{"compound": "Hf2NbSi4Ti", "space_group": "Pmmm, #47", "method": "DFT (PBEsol)", "cell length a [Å]": 3.707, "b [Å]": 4.548, "c lattice constant [Å]": 7.548, "volumetric mass density [g cm⁻³]": 7.961, "mean nearest-neighbor separation [Å]": 2.618}
{"compound": "Br8CdNa6", "space_group": "Fm-3m, #225", "method": "PBE+D3", "V/N [Å^3/atom]": 27.8}
{"compound": "RbKCo2F6", "space_group": "P4/mmm", "method": "PBE+U", "formation energy from the elements [eV atom⁻¹]": -2.66}
{"compound": "CaCu5-type Cu5Gd", "method": "DFT (r2SCAN)", "V/N [Å^3/atom]": 14.7, "measured": "volume = 14.96 Å³/atom (diffraction)"}